Calculated properties

Cs2RhClBr5 (I4mm) / HSE06 hybrid DFT / net moment 0.11 μB per atom
NiPt2Fe (P4/mmm), +0.5% biaxial strain in the (001) plane / DFT-LDA / net moment 1.12 μB per atom
PtNi4 (I4/m) / DFT-LDA / net moment 0.57 μB per atom
Co2B (I4/mcm) / DFT-LDA / net moment 0.57 μB per atom [lab value: saturation moment per atom = 0.507 μB (Al2Cu type, bulk magnetic measurements)]
rutile VO2 (P4_2/mnm), +0.75% biaxial strain in the (110) plane / HSE06 hybrid DFT / net moment 0.33 μB per atom
quaternary Heusler SnNiCoMn / DFT-LDA / net moment 1.16 μB per atom [lab value: saturation moment per atom = 1.2 μB (5 K, magnetisation isotherm to 50 kOe)]
Ti2TaN3 (P6_3mc), on the lattice of TaW2N3 / HSE06 hybrid DFT / net moment 0.20 μB per atom
Ni2SiO4 (Fd-3m), +3% biaxial strain in the (111) plane, other dimensions held / r2SCAN meta-GGA / net moment 0.57 μB per atom
Ga12Mn (Im-3) / AM05 / net moment 0.03 μB per atom
Ni5Cr (P4/mmm) / AM05 / net moment 0.34 μB per atom
MnAgO2 (C2/m), +1% biaxial strain in the (100) plane / HISS (remark: not the ground state) / net moment 1.00 μB per atom
NiCdC2O6 (R-3), -1% biaxial strain in the (0001) plane / TASK / net moment 0.20 μB per atom